First-principles data

* Ba3ZrSn2O9 [Cmmm]: SevenNet-0 (machine-learned potential) VRH shear modulus G 83.56 GPa, E_Hill 209.7 GPa, ν (Hill average) 0.255, polycrystalline longitudinal elastic wave velocity v_l 6.223 km/s, polycrystalline transverse sound velocity 3.570 km/s, Θ_D (elastic) 479.4 K
* rhombohedral Fe2Co2Ni [R3m]: MACE-MPA-0 (machine-learned potential) VRH shear modulus G 47.61 GPa, E_Hill 129.8 GPa, elastic modulus C11 270.4 GPa, elastic modulus C12 109.3 GPa, elastic modulus C13 83.51 GPa, elastic modulus C33 330.1 GPa
* rock-salt BaTe [Fm-3m]: r2SCAN VRH shear modulus G 17.98 GPa, E_Hill 45.13 GPa, elastic modulus C11 72.82 GPa, elastic modulus C12 9.59 GPa, elastic modulus C44 12.10 GPa
* rhombohedral CoCu2Al [R3m]: EAM (force field) VRH shear modulus G 28.86 GPa, E_Hill 78.00 GPa, elastic modulus C11 135.9 GPa, elastic modulus C12 65.34 GPa, elastic modulus C13 54.03 GPa, elastic modulus C33 171.4 GPa
* trigonal K2Sn2PSb [P3m1]: PET-MAD-S 1.6 (machine-learned potential) VRH shear modulus G 17.36 GPa, E_Hill 43.04 GPa, elastic modulus C11 52.93 GPa, elastic modulus C12 17.47 GPa, elastic modulus C13 16.66 GPa, elastic modulus C33 42.22 GPa
* rhombohedral Pt2Ru2GeSi [R3m]: SevenNet-l3i5 (machine-learned potential) VRH shear modulus G 51.05 GPa, E_Hill 141.0 GPa, ν (Hill average) 0.381, polycrystalline longitudinal elastic wave velocity v_l 4.697 km/s, polycrystalline transverse sound velocity 2.061 km/s, Θ_D (elastic) 275.2 K
* trigonal HfSnC2 [P3m1]: PET-OMat-S (machine-learned potential) VRH shear modulus G 57.60 GPa, E_Hill 151.5 GPa, elastic modulus C11 223.3 GPa, elastic modulus C12 99.66 GPa, elastic modulus C13 92.16 GPa, elastic modulus C33 216.6 GPa
* trigonal In8NAs4Sb3 [P3m1]: PET-OMat-S (machine-learned potential) VRH shear modulus G 13.08 GPa, E_Hill 35.64 GPa, elastic modulus C11 56.56 GPa, elastic modulus C12 42.48 GPa, elastic modulus C13 27.13 GPa, elastic modulus C33 84.93 GPa
* bcc Nb, under an applied pressure of 2 GPa: GFN1-xTB (tight binding) VRH shear modulus G 40.21 GPa, E_Hill 108.0 GPa, elastic modulus C11 157.4 GPa, elastic modulus C12 92.61 GPa, elastic modulus C44 46.47 GPa, ν (Hill average) 0.342 [experimental value: Nb (Im-3m) at ambient pressure: Young's modulus 103.07 GPa (298 K), C11 250.3 GPa (single crystal, 77 K, ultrasonic pulse-echo), C44 28.7 GPa (single crystal, 300 K); Nb (bcc, Im-3m) at ambient pressure: shear modulus 39 GPa, C12 139 GPa (single crystal); Nb (cubic, Im-3m) at ambient pressure: Poisson's ratio 0.3951 (298 K)]
* Sn3Si5Ge8 [Pmm2]: PET-MAD-S 1.6 (machine-learned potential) VRH shear modulus G 38.34 GPa, E_Hill 96.32 GPa, ν (Hill average) 0.256, H_V (empirical estimate) 5.790 GPa, polycrystalline longitudinal elastic wave velocity v_l 5.007 km/s, polycrystalline transverse sound velocity 2.867 km/s
* rhombohedral Sc2Ni2SnSe [R3m]: PET-OMat-S (machine-learned potential) VRH shear modulus G 48.08 GPa, E_Hill 123.2 GPa, elastic modulus C11 157.8 GPa, elastic modulus C12 67.66 GPa, elastic modulus C13 55.49 GPa, elastic modulus C33 173.5 GPa
* CuCo6Ni [Pm]: PET-OMat-S (machine-learned potential) VRH shear modulus G 85.06 GPa, E_Hill 220.6 GPa